Calculated properties

We ran DFT (PBEsol) on Sn3Sb4 in I-43d (at 20 GPa) and found that its density of states within about 0.4 eV of the Fermi energy is 0.518 states/eV per atom.
When magnetite (Fe₃O₄) is calculated with AM05, the density of states within about 0.4 eV of the Fermi energy is 0.512 states/eV per atom, the spin polarisation of the electronic states near the Fermi level is -63.48 % and the largest on-site spin moment is 3.275 Bohr magnetons. In experiments on Fe3O4 (Fd-3m), the ordered moment is 3.82 μB (for Fe, A site, polarized neutron diffraction).
When spinel GeFe₂O₄ (+1.6% uniaxial strain along [111], other dimensions held) is calculated with DFT (PBE), the density of states within about 0.4 eV of the Fermi energy is 0.496 states/eV per atom, the spin polarisation of the electronic states near the Fermi level is -98.73 %, the largest on-site spin moment is 3.600 Bohr magnetons, the strain energy E_s is 1.716 meV atom⁻¹ and the uniaxial stress (+ tensile, − compressive) is 3.540 GPa. In the lab, unstrained GeFe2O4 (Fd-3m) shows an ordered moment of 4.05 μB (for Fe, 1.8 K, neutron powder diffraction).
We ran DFT-LDA on trigonal Ti₃CN₂ in P-3m1 and found that its density of states within about 0.4 eV of the Fermi energy is 0.344 states/eV per atom.
We ran DFT (PBE) on orthorhombic perovskite SrRuO₃ and found that its density of states within about 0.4 eV of the Fermi energy is 0.466 states/eV per atom, its spin polarisation of the electronic states near the Fermi level is -32.76 % and its largest on-site spin moment is 1.365 Bohr magnetons. Experiment gives it an ordered moment of 1.4 μB (perovskite, for Ru, neutron diffraction).
We ran GFN1-xTB (tight binding) on trigonal W₂MoNbS₈ in P3m1 (at 4 GPa) and found that its density of states within about 0.4 eV of the Fermi energy is 0.253 states/eV per atom.
We ran rSCAN on WMoN2 in P3m1 (+1% biaxial strain in the (0001) plane) and found that its density of states within about 0.4 eV of the Fermi energy is 0.374 states/eV per atom.
When orthorhombic CdTe₅ in Pmna (+0.5% uniaxial strain along [010]) is calculated with PBE+D3(BJ), the density of states within about 0.4 eV of the Fermi energy is 0.512 states/eV per atom and the uniaxial stress (+ tensile, − compressive) is 0.368 GPa.